When rhombohedral PbHfO3 (lead hafnate) (R3c) is calculated with HSE06, the calculated E_gap is 4.08 eV. As measured, PbHfO3 (perovskite, Pbam) has a band gap of 3.4 eV (optical measurement).
When InSn4Te2 (R-3m) is calculated with r2SCAN, the density ρ is 5.65 g cm⁻³, the energy relative to competing phases is 41 meV/atom, the cohesive energy is 3.03 eV atom⁻¹ and the N(EF) is 0.03 per eV per atom.